Calculated properties

Crystal  Space group  Case  Method  Remark  Result  lab value
ZrSe  P63/mmc  -  DFT (r2SCAN)  -  density of states within about 0.2 eV of the Fermi level 0.378 states/eV per atom  -
L12 LaPd3  Pm-3m  -  DFT-PBEsol  doubtful  density of states within about 0.2 eV of the Fermi level 0.241 states/eV per atom  -
Ru  Fm-3m  -  DFT-PBE  -  density of states within about 0.2 eV of the Fermi level 1.114 states/eV per atom; mean Fermi velocity 6.648 10⁵ m/s; shear modulus (Hill average) 183.2 GPa; Young's modulus (Hill average) 458.2 GPa; elastic constant C11 468.2 GPa; elastic constant C12 225.4 GPa  Ru (P63/mmc): Young's modulus = 414 GPa (annealed); Ru (hcp, P63/mmc): shear modulus = 173 GPa (298 K, annealed)
GePd3Pt3Si2  P-6  -  r2SCAN+rVV10  -  density of states within about 0.2 eV of the Fermi level 0.175 states/eV per atom  -
SeTe  P4/mmm  under uniaxial strain of -0.75% in the [110] direction  PBEsol+SOC  -  density of states within about 0.2 eV of the Fermi level 0.541 states/eV per atom; mean Fermi velocity 13.71 10⁵ m/s; energy relative to the unstrained cell 0.287 meV/atom; uniaxial stress, positive in tension -0.581 GPa  -
HfS2SnTe2  P3m1  (0001) plane strained biaxially by +1%, remaining dimensions unchanged  PBE+D3(BJ)  -  density of states within about 0.2 eV of the Fermi level 0.263 states/eV per atom; energy relative to the unstrained cell 1.535 meV/atom; mean in-plane stress, positive in tension 1.064 GPa  -
white tin (Sn)  -  -  vdW-DF-cx  -  density of states within about 0.2 eV of the Fermi level 0.473 states/eV per atom; mean Fermi velocity 12.78 10⁵ m/s  -
L12-ordered AgAu3  -  -  BLYP  -  density of states within about 0.2 eV of the Fermi level 0.299 states/eV per atom; mean Fermi velocity 10.42 10⁵ m/s  -
Hf2ZrTi2N5  Cm  +1.2% biaxial strain in the (010) plane  DFT-PBE  -  density of states within about 0.2 eV of the Fermi level 0.408 states/eV per atom; mean in-plane stress, positive in tension 6.407 GPa  -
SiW  Cmmm  -  optB88-vdW  -  density of states within about 0.2 eV of the Fermi level 0.628 states/eV per atom  -
C2MoZr  P4/mmm  (001) plane strained biaxially by -0.75%  DFT (r2SCAN)  -  density of states within about 0.2 eV of the Fermi level 0.406 states/eV per atom; mean Fermi velocity 6.547 10⁵ m/s; mean in-plane stress, positive in tension -5.105 GPa  -
half-Heusler AuMgSn  -  at a pressure of 6 GPa  DFT (r2SCAN)  -  density of states within about 0.2 eV of the Fermi level 0.315 states/eV per atom; mean Fermi velocity 10.83 10⁵ m/s  -
AuIO4  I-42m  -  revPBE+D3(BJ)  -  density of states within about 0.2 eV of the Fermi level 0.287 states/eV per atom  -
NbWCo4  F-43m  +3% uniaxial strain along [001], other dimensions held  DFT-PBEsol  -  density of states within about 0.2 eV of the Fermi level 1.701 states/eV per atom; spin polarisation near the Fermi level -11.28 %; energy relative to the unstrained cell 12.64 meV/atom; uniaxial stress, positive in tension 11.63 GPa  -
fcc Rh  -  -  DFT-PBE  -  density of states within about 0.2 eV of the Fermi level 1.380 states/eV per atom; mean Fermi velocity 5.863 10⁵ m/s; shear modulus (Hill average) 155.8 GPa; Young's modulus (Hill average) 389.3 GPa; elastic constant C11 416.5 GPa; elastic constant C12 180.4 GPa  shear modulus = 147 GPa (fcc), Young's modulus = 372 GPa (298 K), C11 = 412.6 GPa (single crystal, 300 K), C12 = 194 GPa (single crystal)
CSi  R-3m  -  r2SCAN+rVV10  -  density of states within about 0.2 eV of the Fermi level 0.127 states/eV per atom  -
B2 CoGa  Pm-3m  -1.6% uniaxial strain along [111]  DFT-PBEsol  -  density of states within about 0.2 eV of the Fermi level 0.605 states/eV per atom; mean Fermi velocity 2.604 10⁵ m/s; energy relative to the unstrained cell 2.828 meV/atom; uniaxial stress, positive in tension -4.958 GPa  -
TaZr  Cmmm  -  DFT (LDA)  -  density of states within about 0.2 eV of the Fermi level 1.606 states/eV per atom; mean Fermi velocity 4.439 10⁵ m/s  -
NbSe4Y  P-6m2  -  TPSS  -  density of states within about 0.2 eV of the Fermi level 1.127 states/eV per atom  -
ZrTaC2  R-3m  -1% uniaxial strain along [0001]  DFT-PBEsol  -  density of states within about 0.2 eV of the Fermi level 0.280 states/eV per atom; mean Fermi velocity 7.220 10⁵ m/s; energy relative to the unstrained cell 1.645 meV/atom; uniaxial stress, positive in tension -4.493 GPa  -
NW  P6_3/mmc  -  WC  -  density of states within about 0.2 eV of the Fermi level 0.390 states/eV per atom; mean Fermi velocity 8.207 10⁵ m/s  -
GeO2Zn  P4/nmm  -  DFT (LDA)  -  density of states within about 0.2 eV of the Fermi level 0.144 states/eV per atom  -
Cu2NNi2  P4/mmm  under uniaxial strain of +0.8% in the [110] direction  DFT-PBE  doubtful  density of states within about 0.2 eV of the Fermi level 0.622 states/eV per atom; spin polarisation near the Fermi level -38.99 %  -
C4Nb3Ta  R-3m  fixed TaNb3N4 cell  DFT-PBE  -  density of states within about 0.2 eV of the Fermi level 0.344 states/eV per atom  -